Computed values

Task: estimate the r²SCAN+rVV10 result for monoclinic Pb3SBr4 in P21/m, monoclinic.
Answer: volume 31.1 Å³ per atom

Q: What does r2SCAN give for monoclinic Mg2Hg2RuO6 in C2/m, monoclinic?
A: The volume is 13.6 Å³ per atom.

Task: estimate the r2SCAN result for Li2PbCdF8 in Cmmm.
Answer: volume 12.9 Å³ per atom

Task: estimate the r2SCAN result for Sc8MnGa2 in Immm.
Answer: volume 21.6 Å³ per atom

Task: estimate the r2SCAN result for tetragonal Ti2Co2Pt2ZnAl in P-4m2, tetragonal.
Answer: volume 13.8 Å³ per atom

Task: estimate the r2SCAN result for orthorhombic Y3Co3Si7 in Amm2, orthorhombic.
Answer: volume 15.8 Å³ per atom

Task: estimate the r²SCAN+U result for monoclinic K5U2Cl12 in C2/m, monoclinic.
Answer: volume 28.7 Å³ per atom

Task: estimate the r2SCAN result for cubic Sc4FeGa12 in Im-3m, cubic.
Answer: volume 16.7 Å³ per atom

Task: estimate the r2SCAN result for monoclinic W2Fe3Ir4 in C2/m, monoclinic.
Answer: volume 13.9 Å³ per atom

Task: estimate the r²SCAN+U result for triclinic Mn7Sb(PO4)12 in P1, triclinic.
Answer: volume 11.5 Å³ per atom

Task: estimate the r2SCAN result for trigonal CrMnFe in P-3m1, trigonal.
Answer: volume 12.6 Å³ per atom

Task: estimate the r2SCAN result for hexagonal YAg2In in P63/mmc, hexagonal.
Answer: volume 21.9 Å³ per atom
As measured, YAg2In (Fm-3m) has a volume of 20.66 Å³/atom (diffraction).

Q: What does r²SCAN+rVV10 give for Zr2Br3Cl3 in Pm?
A: The volume is 28.7 Å³ per atom.

Q: What does r2SCAN give for orthorhombic AuSn5 in Cmmm, orthorhombic?
A: The volume is 25.7 Å³ per atom.

Q: What does r2SCAN give for orthorhombic NaGaP2S6 in Fdd2, orthorhombic?
A: The volume is 23.9 Å³ per atom.

Task: estimate the r²SCAN+rVV10 result for Bi2Ta3Se6 in P63/mcm.
Answer: volume 25.1 Å³ per atom

Q: What does r²SCAN+rVV10 give for orthorhombic PbZnO2 in Pmn21, orthorhombic?
A: The volume is 15.8 Å³ per atom.

Q: What does r²SCAN+U+rVV10 give for trigonal TlBiCoCl6 in P312, trigonal?
A: The volume is 29.6 Å³ per atom.

Task: estimate the r²SCAN+rVV10 result for monoclinic C11H8Br2N4 in Cc, monoclinic.
Answer: volume 11.3 Å³ per atom

Task: estimate the r2SCAN result for TiNbMn in Imma.
Answer: volume 16.3 Å³ per atom

Q: What does r2SCAN give for rhombohedral PdPtAu2 in R3m, rhombohedral?
A: The volume is 16.3 Å³ per atom.

Q: What does r2SCAN give for tetragonal Ca3Ga in P42/n, tetragonal?
A: The volume is 32.9 Å³ per atom.

Q: What does r2SCAN give for La3RhSn2 in Pnma?
A: The volume is 30.1 Å³ per atom.

Q: What does r²SCAN+rVV10 give for monoclinic Tl2CaPbBr6 in P21/c, monoclinic?
A: The volume is 33.5 Å³ per atom.